Computed values

When CdZnSeS in Pmm2 is calculated with r2SCAN, the computed smallest direct gap is 1.462 eV. Experimentally, Cd0.5Zn0.5S0.5Se0.5 (wurtzite, P63mc) has a band gap of 2.43 eV (film, 300 K, optical transmission). When a sheet of HfZrSn2Se8 (+3% biaxial strain in its plane) is calculated with PET-OMAD-S (machine-learned potential), the energy relative to the unstrained cell is 15.21 meV/atom and the mean in-plane stress, positive in tension is 1.836 N/m.